Computed values

caesium metaarsenite (P-4) by DFT-r2SCAN => volume 23.6 Å³ per atom
Mg4Se5Sr (Imm2) by DFT-r2SCAN => volume 28.0 Å³ per atom
PtI2Br2 (Cmmm) by rev-vdW-DF2 => volume 29.9 Å³ per atom
LaSn (Cmcm) by DFT-r2SCAN => volume 32.3 Å³ per atom
CaYO(BO3) (R32) by DFT-r2SCAN => volume 12.4 Å³ per atom
Br6MgMn (R-3) by r2SCAN+rVV10 => volume 25.5 Å³ per atom
Al2B2Na2O7 (R3) by DFT-r2SCAN => volume 12.0 Å³ per atom [observed: Al2B2Na2O7 (P-31c): volume = 11.78 Å³/atom (diffraction)]
Zr2PCl2 (P63/mmc) by r2SCAN+rVV10 => volume 20.7 Å³ per atom
Cd2DyIn (P4/mmm) by DFT-r2SCAN => volume 23.6 Å³ per atom
Li2BeF4 (R-3) by DFT-r2SCAN => volume 10.7 Å³ per atom [observed: volume = 10.82 Å³/atom (diffraction)]
In2K2S4Si (P2_1) by DFT-r2SCAN => volume 29.1 Å³ per atom
Fe2S2Se (Imm2) by r2SCAN+rVV10 => volume 21.3 Å³ per atom
GaPt2RhTe2 (R3m) by r2SCAN+D4 => volume 21.3 Å³ per atom
LuSSi (P4/nmm) by DFT-r2SCAN => volume 18.9 Å³ per atom
AlB4Li (P6/mmm) by DFT-r2SCAN => volume 8.6 Å³ per atom
BaGaSn (P6_3mc) by DFT-r2SCAN => volume 31.9 Å³ per atom
Al2La5Ru3 (I2_13) by DFT-r2SCAN => volume 24.6 Å³ per atom
lithium calcium orthosilicate (Pmn2_1) by DFT-r2SCAN => volume 10.7 Å³ per atom [observed: Li2CaSiO4 (I-42m): volume = 10.33 Å³/atom (diffraction)]
La3Mg (Pm-3m) by DFT-r2SCAN => volume 33.9 Å³ per atom
H4N2SrTh2 (I4/mmm) by DFT-r2SCAN => volume 16.1 Å³ per atom
PbSe4Ta2 (R3m) by DFT-r2SCAN => volume 23.9 Å³ per atom
Nb2O5 (I41/amd) by DFT-r2SCAN => volume 13.8 Å³ per atom [observed: Nb2O5 (C2/c): volume = 11.91 Å³/atom (diffraction)]
Ag3CsRb2Sb2 (R3m) by r2SCAN+rVV10 => volume 34.2 Å³ per atom
H2Li2NaP (Pmc2_1) by DFT-r2SCAN => volume 13.1 Å³ per atom